Computed values

(110) MoPt2Ag surface [P4/mmm, No. 123], 5.9 Å film; DFT-PBEsol; electronic DOS in a window of about ±0.2 eV centered on the Fermi energy 0.680 states/eV per atom
Cs3Ag2Cl3Br2 [I4/mmm], (100) surface, 10.2 Å film; DFT-HSE06; E_vac − E_CBM 2.32 eV
La2MoO6 [P21/c, No. 14], neutral Mo-on-La antisite defect (MoLa), 36-atom cell, from the pure elements; r²SCAN+rVV10 (remark: doubtful: it includes the strain energy of another functional's geometry); formation energy 6.80 eV
TaTi2C3 [P-3m1, No. 164]; DFT-r2SCAN; a-axis lattice constant 3.100 Å; lattice constant c 7.560 Å; density 8.253 g/cm^3; nearest-neighbor distance averaged over all atoms 2.183 Å; min. internuclear distance 2.169 Å
MgCrP2O7 [C2, No. 5], neutral O vacancy (VO) (site 3 of 4), 33-atom cell, from the pure elements; r²SCAN+rVV10; formation energy 4.65 eV
Cs4CrS4 [I-42m, No. 121]; DFT-PBEsol; ΔEf -1.02 eV per atom
MgLaPt2Al2 [P-3m1, No. 164], Mn replacing Mg (MnMg), 1 in 6; DFT-PBEsol; electronic DOS in a window of about ±0.4 eV centered on the Fermi energy 0.587 states/eV per atom; spin polarisation in the vicinity of the Fermi level -4.36 %; net spin magnetic moment per cell 3.151 μ_B; largest on-site spin moment 3.335 μ_B
La4NiGa3 [Pmm2, No. 25], neutral La vacancy (VLa) (17-fold site), 32-atom cell; PBEsol+DMFT; largest paramagnetic-state d-shell local moment at long times 0.056 μ_B; largest instantaneous d-shell magnetic moment 1.014 μ_B
BaCuAs [P213, No. 198]; PET-OMAD-S+D3(BJ) (machine-learned potential) (remark: without LO-TO splitting); top zone-centre optical mode 239 1/cm
VNiGa [P-6m2, No. 187], Si replacing Ga (Si_Ga), 1 in 12; DFT-PBEsol; a-axis lattice constant 4.044 Å; lattice constant c 2.623 Å; average bond length at the dopant site (11 nearest neighbors) 2.549 Å; change in cell volume per atom -0.355 %
Sn3Pt2S10 [C2/m, No. 12], ultrathin sheet, 2 layers; mBEEF; valence band maximum below the vacuum level 6.81 eV
(11-20) ordered Hg0.75Zn0.25Se0.5Te0.5 surface [R3m, No. 160], 11.0 Å film; DFT-PBEsol; surface energy 0.13 J/m^2
ordered Tl2Cd0.5Hg0.5SiTe4 [P-42m, No. 111]; DFT-HSE06; average volume per atom 32.7 Å³/atom
ordered ScFe2Si0.5Ge0.5C [Amm2, No. 38]; DFT-PBEsol; ΔEf -0.53 eV per atom
(11-20) CoNiCu4 surface [P3m1, No. 156], 3.7 Å film; AM05 (remark: doubtful: it includes the strain energy of another functional's geometry); surface energy 2.59 J/m^2
PdGaO2 [P63/mmc, No. 194], neutral interstitial H (H_i), 32-atom cell; DFT-PBEsol; electronic DOS in a window of about ±0.4 eV centered on the Fermi energy 0.173 states/eV per atom
LaVO4 [P21/c, No. 14]; DFT-HSE06; computed widest gap in the density of states around EF 5.133 eV; computed HOMO-LUMO gap 5.133 eV [experimental value: band gap 3.5 eV (monoclinic monazite, powder)]
HfRhNiZn [I-4m2], (100) surface, 10.1 Å film; r²SCAN+rVV10; surface energy 2.40 J/m^2
(001) Ag2ZnF5 surface [Cmcm, No. 63], 15.9 Å film; HISS (remark: doubtful: it includes the strain energy of another functional's geometry); surface energy 0.25 J/m^2
(100) BaAg2Bi2 surface [P4/nmm, No. 129], 4.9 Å film; optB88-vdW; work function φ 3.53 eV
ZrSeTe [Cm], Cl substituting for Te (site 1 of 4), 1 in 12; r²SCAN+D3(BJ); electronic DOS in a window of about ±0.4 eV centered on the Fermi energy 0.279 states/eV per atom
ordered Cd0.5Hg0.5BeTe2 [I-4, No. 82]; DFT-PBEsol; hole eff. mass (directional harmonic avg.) 0.294 m0; isotropic shear modulus μ (Hill approximation) 24.09 GPa; Young's modulus (Voigt–Reuss–Hill average) 62.30 GPa; elastic modulus C11 74.09 GPa; elastic modulus C12 40.57 GPa; elastic modulus C13 39.07 GPa
Mo2VSe6 [Cm, No. 8], neutral Mo vacancy (Vac_Mo) (site 2 of 2), 27-atom cell; DFT-HSE06 (remark: doubtful: a missing or small moment may come from starting with too little spin, or none); net spin magnetic moment per cell 0.009 μ_B; largest on-site spin moment 0.022 μ_B
(100) KCuO2 surface [Cmcm, No. 63], 11.2 Å film; DFT-PBEsol; E_vac − E_CBM 3.60 eV
ZnBi2F12 [P-1, No. 2], ultrathin sheet, 2 layers; HISS+SOC; computed bandgap 5.29 eV
Ni3In2Se2 [R-3m], Pt substituting for Ni, 1 in 12; DFT-r2SCAN; a-axis lattice constant 5.453 Å; lattice constant c 14.18 Å; average bond length at the dopant site (2 nearest neighbors) 2.426 Å; change in cell volume per atom 1.539 %
InSbSSe2, neutral Se vacancy (VSe) (next to 3 Sb) in a sheet, 35-atom cell, from the pure elements; DFT-PBEsol; formation energy 1.50 eV
Ti2Mo [I4/mmm, No. 139]; DFT-r2SCAN; a-axis lattice constant 3.212 Å; lattice constant c 9.553 Å
YNiB4 [I4/mmm, No. 139], neutral Ni vacancy (VNi), 24-atom cell; DFT-HSE06; electronic DOS in a window of about ±0.4 eV centered on the Fermi energy 0.189 states/eV per atom
Ti3FeRu5Si3 [Imm2, No. 44]; DFT-r2SCAN; bulk modulus B0 262 GPa
(001) BaAuGa2 surface [Cmcm, No. 63], 3.6 Å film; r²SCAN+SOC; work function φ 3.63 eV
CsSrF3 [P4/mbm, No. 127], neutral Sr vacancy (VSr), 30-atom cell; r²SCAN+D4; net spin magnetic moment per cell 0.000 μ_B; largest on-site spin moment 0.489 μ_B